Calculated properties

calcite-type iron carbonate
functional: DFT (PBEsol)
volume: 9.4 Å³/atom
experimental value: volume = 9.77 Å³/atom (diffraction)

ferroelectric lithium tantalate (R3c, no. 161)
functional: DFT (PBEsol)
volume: 10.5 Å³/atom
experimental value: volume = 10.57 Å³/atom (293 K, diffraction)

HfSSe$_{2}$TeTi (P3m1, no. 156), (1+1) SL
functional: r2SCAN+D3(BJ)
volume: 24.2 Å³/atom

InGaSSe, sheet
functional: DFT (r2SCAN)
remark: doubtful
ionization energy: 6.63 eV

intermetallic CoPtNi (P3m1, no. 156)
functional: DFT (r2SCAN)
density of states within about 0.4 eV of the Fermi level: 0.970 states/eV per atom
spin polarisation near the Fermi level: -68.03 %
largest spin moment on one atom: 2.067 μB

platinum diselenide (PtSe$_{2}$), ultrathin sheet, 180°-twisted bilayer with Se directly above non-interfacial Se
functional: PBE+rVV10L
calculated smallest direct gap: 1.058 eV

Bi2S3, sheet, two layers, parallel, S over S
functional: PBE+D3
binding energy of the two layers: 0.206 J/m²

intermetallic NiAuMgZn (P4/mmm, no. 123), (1+1) SL
functional: DFT (PBE)
volume: 15.2 Å³/atom